DFT results

Formula	Space group	Functional	Result	observed
Ba₂LaNbO₆	No. 148	r2SCAN meta-GGA	volume per atom 16.2 A^3/atom	Ba2LaNbO6 (C2/m): volume 15.61 Å³/atom (300 K, diffraction)
La₂NiO₆Tc	No. 14	r²SCAN+U	largest atomic magnetic moment 1.68 Bohr magnetons; saturation magnetization 0.00 T; min(E_non-FM) − EFM -14 meV per magnetic atom	-
Hf₂OsZn	No. 225	r2SCAN meta-GGA	calculated bandgap energy 0.00 eV	-
Rb3(OH)3·2H2O	Pm	r²SCAN+rVV10	volume per atom 12.0 A^3/atom	-